Simulation summary

* WMo3S8 (tungsten molybdenum sulfide) [Imm2], Fe_Mo (site 1 of 2), on 1 of 6 sublattice sites: r²SCAN+D3(BJ) lattice constant a 3.177 angstrom, unit-cell edge length b 24.55 angstrom, c-axis lattice parameter 5.485 angstrom, doped-site bond distance d_avg, averaged over the 6 nearest neighbours 2.344 angstrom, relative change in mean atomic volume -0.358 %
* Ti2SiGe [C2/m]: PBE lattice constant a 4.448 angstrom, unit-cell edge length b 3.681 angstrom, c-axis lattice parameter 7.585 angstrom, ρ_calc 5.276 g cm⁻³, avg. NN distance rNN 2.615 angstrom, conventional-cell β 95.27 °
* IrPtNiAl3 intermetallic [P4mm]: PBEsol lattice constant a 2.936 angstrom, c-axis lattice parameter 9.157 angstrom
* SbFeO3 [R3m]: PBEsol lattice constant a 5.594 angstrom, c-axis lattice parameter 7.020 angstrom
* ZrTiAl2Sb2 [F222]: r²SCAN lattice constant a 5.428 angstrom, unit-cell edge length b 9.265 angstrom, c-axis lattice parameter 9.432 angstrom
* W2MoSi6 (tungsten molybdenum silicide) [Immm]: PBE lattice constant a 3.226 angstrom, unit-cell edge length b 7.869 angstrom, c-axis lattice parameter 9.678 angstrom, ρ_calc 8.546 g cm⁻³, avg. NN distance rNN 2.609 angstrom, minimum atomic pair distance r_min 2.599 angstrom
* rock-salt TiC [Fm-3m], Mo_Ti, on 1 of 16 sublattice sites: r²SCAN lattice constant a 4.332 angstrom, doped-site bond distance d_avg, averaged over the 6 nearest neighbours 2.161 angstrom, relative change in mean atomic volume -0.088 %
* BaTi2As2O [P4/mmm], Na_Ba, on 1 of 4 sublattice sites: PBE lattice constant a 4.054 angstrom, c-axis lattice parameter 7.305 angstrom, doped-site bond distance d_avg, averaged over the 22 nearest neighbours 3.828 angstrom, relative change in mean atomic volume -1.375 %
* MgGa2GeN4 [Pmm2]: PBEsol lattice constant a 3.184 angstrom, unit-cell edge length b 6.484 angstrom, c-axis lattice parameter 4.508 angstrom
* Al3PAsSb [P3m1]: r²SCAN lattice constant a 4.081 angstrom, c-axis lattice parameter 10.03 angstrom
* Pb2SeTe [R-3m]: PBEsol lattice constant a 4.436 angstrom, c-axis lattice parameter 21.69 angstrom
* Hg2SeTe [P3m1]: PBEsol lattice constant a 4.476 angstrom, c-axis lattice parameter 7.338 angstrom
* Pb3Sn2S5 [C2/m], I substituting for S (site 2 of 3), 1 in 15: PBE lattice constant a 14.08 angstrom, unit-cell edge length b 4.241 angstrom, c-axis lattice parameter 10.46 angstrom, doped-site bond distance d_avg, averaged over the 6 nearest neighbours 3.287 angstrom, relative change in mean atomic volume 2.833 %
* rock-salt AgBr [Fm-3m], Zn substituting for Ag, 1 in 16: PBEsol lattice constant a 5.671 angstrom, doped-site bond distance d_avg, averaged over the 6 nearest neighbours 2.739 angstrom, relative change in mean atomic volume -0.104 %
* Al2PAs [R3m], +1.5% biaxial strain in the (0001) plane ({111} of the parent cubic lattice): PBEsol lattice constant a 4.001 angstrom, c-axis lattice parameter 19.15 angstrom
* NbP (niobium phosphide) [I4_1md]: LDA lattice constant a 3.301 angstrom, c-axis lattice parameter 11.21 angstrom, ρ_calc 6.738 g cm⁻³, avg. NN distance rNN 2.503 angstrom, minimum atomic pair distance r_min 2.503 angstrom; vs observed: a = 3.335, c = 11.379 Å (non-centrosymmetric tetragonal, 300 K, powder XRD), density = 6.54 g/cm³ (tetragonal, theoretical density)
* ZnHgSTe [R3m]: r²SCAN lattice constant a 4.265 angstrom, c-axis lattice parameter 20.68 angstrom, ρ_calc 6.506 g cm⁻³, avg. NN distance rNN 2.464 angstrom, mean Zn–neighbor distance (4 nearest neighbors) 2.548 angstrom
* half-Heusler TaFeSb [F-43m]: r²SCAN lattice constant a 5.917 angstrom; vs observed: a = 5.938 Å (cubic half-Heusler, ceramic, powder XRD)
* Zn2SSe [R3m]: PBEsol lattice constant a 3.887 angstrom, c-axis lattice parameter 19.06 angstrom, ρ_calc 4.828 g cm⁻³, avg. NN distance rNN 2.350 angstrom, minimum atomic pair distance r_min 2.317 angstrom
* SnReS4 (tin rhenium sulfide) [P-6m2]: PBE+D3(BJ) lattice constant a 3.414 angstrom, c-axis lattice parameter 11.67 angstrom
* TiNbRu2 intermetallic [Fm-3m]: PBE lattice constant a 6.260 angstrom
* Mn3SeTe2 [P-3m1]: PBEsol lattice constant a 3.864 angstrom, c-axis lattice parameter 9.489 angstrom
* ZrPtSe4 (zirconium platinum selenide), two-dimensional (2D) nanosheet: LDA lattice constant a 3.687 angstrom, unit-cell edge length b 5.953 angstrom, avg. NN distance rNN 2.546 angstrom, thickness t measured between outermost atomic centres 3.229 angstrom, mean Pt–neighbor distance (6 nearest neighbors) 2.522 angstrom
* CdZnSeTe [P3m1]: PBEsol lattice constant a 4.263 angstrom, c-axis lattice parameter 7.133 angstrom, ρ_calc 5.685 g cm⁻³, avg. NN distance rNN 2.587 angstrom, mean Cd–neighbor distance (4 nearest neighbors) 2.714 angstrom